Simulation summary

| compound | symmetry | case | lab value | method | remark | result |
|---|---|---|---|---|---|---|
| BiO3Ru | #99 | under an applied pressure of 10 GPa | - | rev-vdW-DF2 | - | unit-cell parameter a 3.975 angstrom; cell length c 3.828 angstrom; crystal density 9.831 g/cm^3; mean nearest-neighbour (NN) spacing 2.047 angstrom; minimum distance from Ru to its nearest neighbors 1.912 angstrom; longest Ru bond length in the first coordination shell 2.013 angstrom |
| CuO4Sn3 | #42 | - | - | r2SCAN+rVV10 | doubtful | harmonic mean of the directional hole effective masses 1.133 m_e |
| GeSn | #186 | uniaxial strain ∥ [11-20]: -1.6% | - | GFN1-xTB (tight binding) | without LO-TO splitting | ω_max(Γ) 239 cm-1 |
| C2CuInO6 | #148 | - | - | MACE-MPA-0 (machine-learned potential) | - | V/N 11.1 Å³/atom |
| monoclinic Li2O4S | - | - | volume = 11.70 Å³/atom (diffraction) | r2SCAN+D3(BJ) | - | V/N 11.4 Å³/atom |
| AlGa7N8 | #8 | - | - | DFT-PBEsol | - | harmonic mean of the directional hole effective masses 0.447 m_e |
| C3Ta2V | #139 | +0.75% isotropic strain within the (001) plane | - | DFT (LDA) | - | V/N 10.3 Å³/atom |
| Al5InAs6 | Cm | on the lattice of InGa5As6 | - | DFT-PBEsol | - | mean nearest-neighbour (NN) spacing 2.463 angstrom; mean distance between the aluminum site and the 4 closest atoms 2.460 angstrom |